Calculated properties

When Pb3Si3N8 (R3) is calculated with PET-OMat-S (machine-learned potential), the bulk elastic modulus is 132 GPa. We ran PET-MAD-S 1.6 (machine-learned potential) on ordered W0.5Mo0.5N (C2/c) and found that its bulk elastic modulus is 326 GPa. We ran rVV10 on SnGeS2 (Pmn21) and found that its bulk elastic modulus is 31 GPa. When MnCoB2 (I-4m2) is calculated with SevenNet-l3i5 (machine-learned potential), the bulk elastic modulus is 243 GPa. We ran WC on Al3P2As (I-4m2) and found that its bulk elastic modulus is 82 GPa. We ran PET-MAD-S 1.6+D3(BJ) (machine-learned potential) on AlBNP (P-6m2) and found that its bulk elastic modulus is 80 GPa. We ran EAM (force field) on Mo2PtAg (Pmm2) and found that its bulk elastic modulus is 139 GPa. We ran LDA+U on rutile TiO2 and found that its bulk elastic modulus is 241 GPa. Measurements on TiO2 (P42/mnm) find a bulk modulus of 206 GPa (rutile). We ran DFT-PBEsol on ordered InP0.5Sb0.5 (P4/mmm) and found that its bulk elastic modulus is 67 GPa. We ran DFT-PBE on rhombohedral GeSe (R3m) and found that its bulk elastic modulus is 36 GPa. Measurements on GeSe (Pnma) find a bulk modulus of 37.9 GPa. When HfTaC2 (Pm) is calculated with PET-MAD-S 1.6 (machine-learned potential), the bulk elastic modulus is 237 GPa. We ran SevenNet-0 (machine-learned potential) on In4AlSb5 (I-4) and found that its bulk elastic modulus is 40 GPa. We ran DFT-PBEsol on ZnSiO3 (Pnma) and found that its bulk elastic modulus is 264 GPa. As measured, ZnSiO3 (high-pressure P21/c clinopyroxene) has a bulk modulus of 68 GPa (K0 of high-pressure phase). When CsRbMnH6 (F-43m) (at the lattice parameters of CsKMnH6) is calculated with PET-OMat-S+D3(BJ) (machine-learned potential), the bulk elastic modulus is 17 GPa. We ran PET-OMAD-S (machine-learned potential) on ordered HgS0.5Se0.5 (R3m) and found that its bulk elastic modulus is 53 GPa. We ran PET-OMat-S (machine-learned potential) on wurtzite HgS (initially wurtzite) and found that its bulk elastic modulus is 50 GPa. Experiment gives HgS (α (cinnabar), P3121) a bulk modulus of 19.4 GPa (298 K).